Computed values

| Compound | Space group | Theory | Volume [Å³ per atom] | experiment |
|---|---|---|---|---|
| C28H34CuN4O6 | P-1 | r²SCAN+rVV10 | 9.1 | - |
| InBi | Fm-3m | r²SCAN+rVV10 | 30.1 | InBi (P4/nmm): volume = 29.88 Å³/atom (diffraction) |
| MgPt5Au2 | I4/mmm | DFT (r2SCAN) | 15.8 | - |
| Ac3Cs3O8Pu | R-3m | r²SCAN+U | 23.4 | - |
| Cu6Ga2Pt | C2/c | DFT (r2SCAN) | 12.8 | - |
| Cr7V3 | C2/m | DFT (r2SCAN) | 12.8 | - |
| Au6Pd5Rh | Immm | DFT (r2SCAN) | 16.1 | - |
| CS2 | Cmce | r²SCAN+rVV10 | 25.2 | - |